Computed values

formula, space group, case, method, remark, result, measured
GaBP₂, P3m1, -, PBEsol, -, Hill-averaged shear modulus GH 81.89 GPa; polycrystalline Young's modulus (Hill) 197.4 GPa; elastic stiffness c11 218.3 GPa; elastic stiffness c12 52.02 GPa; elastic stiffness c13 40.66 GPa, -
orthorhombic InLaO₃(100) surface, -, 5.9 Å thick film, PBEsol, -, surface energy per unit area 1.03 J/m², -
SnGe₂SeTe₂, P3m1, -, rSCAN, doubtful: it includes the strain energy of another functional's geometry, formation energy -0.12 eV per atom, -
V₂CP MAX phase, -, -, PET-OMat-S (machine-learned potential), -, mean atomic volume 11.2 A^3/atom, -
Ta2AsP, P-6m2, "(11-20) surface, 8.3 Å film", r2SCAN+SOC, -, vacuum work function 4.30 eV, -
SnNiCu₂(100) surface, Pmmn, 8.6 Å thick film, PW91, -, average DOS within approximately ±0.2 eV of the Fermi level 0.492 states/eV per atom, -
TaWMo2, Cmm2, "Ti substituting for Ta, 11.1% Ti", PBE, -, unit cell dimension a 3.193 Å; b lattice parameter 4.558 Å; unit-cell edge length c 8.995 Å; average nearest-neighbor distance at the 8-coordinate dopant site 2.788 Å; volumetric strain based on volume per atom -0.267 %, -
Al₂SeS, -, 2D slab, SCAN, -, ionisation energy 6.28 eV, -
B2 KCl(110) surface, -, 10.9 Å thick film, PET-OMat-S (machine-learned potential), -, surface energy per unit area 0.18 J/m², KCl (Fm-3m): surface energy 0.11 J/m² (298 K)
WMo₂O₉, Cmmm, -, PBEsol, -, density 4.825 g cm⁻³; mean nearest-neighbour distance 1.896 Å; unit cell dimension a 7.373 Å; b lattice parameter 12.79 Å; unit-cell edge length c 3.793 Å; average distance from W to its 6 nearest neighbors 1.900 Å, -
bct C, I4/mmm, -, PBE, -, mean atomic volume 6.0 A^3/atom, "C (Fd-3m): volume 5.67 Å³/atom (323 K, diffraction)"
orthorhombic TiCaO₃(001) surface, -, 5.3 Å thick film, PBEsol, -, surface energy per unit area 0.99 J/m², -